Calculated properties

When PbPd2La2 [P4/mbm, tetragonal] is calculated with DFT (r2SCAN), the bare plasma frequency ωpl is 3.60 eV, the √⟨v_F²⟩ is 4.96 ×10⁵ m/s, the resistivity–mean free path product (ρλ) is 20.2 ×10⁻¹⁶ Ω m², the minimum unscreened plasma frequency is 3.26 eV, the Drude plasma energy (maximum over directions) is 4.19 eV and the resistivity scaling figure of merit ρλ for the best axis is 17.8 ×10⁻¹⁶ Ω m².
Experimentally, ZnNi10P3 (P-3m1) has a volume of 11.34 Å³/atom (diffraction). We ran DFT (r2SCAN) on ZnNi10P3 [P-3m1, trigonal] and found that its volume per atom is 11.0 A^3/atom.